Within r2SCAN, ordered Hf1.5Zr0.5Mo0.5W0.5N3 [R3, no. 146] (-1.2% equibiaxial strain in (0001)) is found to have a volume of 11.2 Å³/atom.
Within PBE, AuIn2 [R3m, no. 160] (+1.5% strain applied along the [0001] axis) is found to have a mean transverse strain of -0.954 %.
In3Al3PAs5 [P3m1] (+1.5% biaxial strain in the (0001) plane) was studied in PET-OMAD-S (machine-learned potential), where its energy relative to the unstrained cell equals 4.369 meV/atom and its mean in-plane stress, positive in tension equals 1.832 GPa.
Within optB88-vdW, rock-salt CsH [Fm-3m] is found to have a volume of 31.8 Å³/atom. Experiment gives CsH (Fm-3m) a volume of 32.40 Å³/atom (diffraction).
Within PBE, FeBi2SnO6 [Cm, no. 8] (remark: not the ground state) is found to have a net magnetic moment of 0.40 μB/atom.
Within r²SCAN+rVV10, δ-GaSe [P63mc] is found to have a theoretical band gap of 1.44 eV. Experimentally, GaSe (P63mc) has a band gap of 2.3 eV (film, 3 layers, 77 K, scanning tunnelling spectroscopy).
Within PBEsol, TiWNbC2 [R3m, no. 160] is found to have a volume of 11.9 Å³/atom.
Within HSE06@PBE, Sb2Se3 [P61, no. 169] is found to have a theoretical band gap of 1.28 eV. Measurements on Sb2Se3 (phase not stated) find a band gap of 1.2 eV (direct, approximate).
MgCdTe2 [P-4m2] (-2.4% uniaxial strain along [001], other dimensions held) was studied in PBEsol, where its energy relative to the unstrained cell equals 3.090 meV/atom and its uniaxial stress, positive in tension equals -1.195 GPa.
δ-AuSn [P63/mmc] was studied in PBE, where its density of states within about 0.2 eV of the Fermi level equals 0.324 states/eV per atom and its mean Fermi velocity equals 11.40 10⁵ m/s.
Zn2SeTe [P3m1] (-2.4% uniaxial strain along [0001]) was studied in r2SCAN, where its mean transverse strain equals 0.566 %.
ordered In0.75Ga0.25Te [I422, no. 97] (+4.5% equibiaxial strain in (001)) was studied in PBE, where its energy relative to the unstrained cell equals 13.03 meV/atom and its mean in-plane stress, positive in tension equals 1.462 GPa.
Lu3ScAg4 [Im-3m, no. 229] was studied in PBE, where its formation energy equals -0.31 eV/atom.
LiC [Immm] (+2% biaxial strain in the (010) plane) was studied in PBEsol+D3(BJ), where its theoretical band gap equals 2.90 eV.
Within PBE, Sn2SeTe3 [P3m1] (on the lattice of Mo2SeTe3) is found to have a density of states within about 0.2 eV of the Fermi level of 0.662 states/eV per atom.
Within EAM (force field), tetrataenite (NiFe) (+1.5% strain applied along the [001] axis) is found to have an energy relative to the unstrained cell of 0.835 meV/atom and a uniaxial stress, positive in tension of 1.803 GPa.
ordered Cs0.5Rb0.5 [P4/mmm, no. 123] was studied in SCAN (remark: doubtful: it relaxed to a cell whose proportions differ from the given one's by over 8%), where its volume equals 106.7 Å³/atom.
BaZrO3 [P4mm, no. 99] (pressurized to 8 GPa) was studied in GW (G0W0@PBE), where its theoretical band gap equals 4.78 eV. Experimentally, BaZrO3 (Pm-3m) at ambient pressure has a band gap of 5.1 eV (powder, UV-vis diffuse reflectance).
Within PBEsol, Au2AlSn [P-6m2] (-1.5% uniaxial strain along [0001]) is found to have a density of states within about 0.2 eV of the Fermi level of 0.287 states/eV per atom and a mean Fermi velocity of 10.75 10⁵ m/s.
Within PBE, ordered NaCl0.6I0.4 [C2/m, no. 12] (-0.5% equibiaxial strain in (001)) (remark: doubtful) is found to have a hole mass (harmonic mean over directions) of 1.111 m_e.
ordered WS1.5Se0.5 [P-3m1, no. 164] ((0001) biaxial strain, ε∥ = +2.4%, ε⊥ = 0) was studied in SevenNet-0+D3(BJ) (machine-learned potential), where its energy relative to the unstrained cell equals 17.18 meV/atom and its mean in-plane stress, positive in tension equals 5.992 GPa.
Within PBEsol, a two-dimensional (2D) nanosheet of MoSe2 (constrained to the MoS2 lattice) is found to have an electron affinity of 3.82 eV.
Within LDA, CuAlSe2 [Amm2, no. 38] is found to have a density of states within about 0.2 eV of the Fermi level of 0.199 states/eV per atom and a mean Fermi velocity of 8.487 10⁵ m/s.
ordered Mg0.4Zn0.6O [R3m, no. 160] was studied in LDA (remark: doubtful: it includes the strain energy of another functional's geometry), where its formation energy equals -2.06 eV/atom.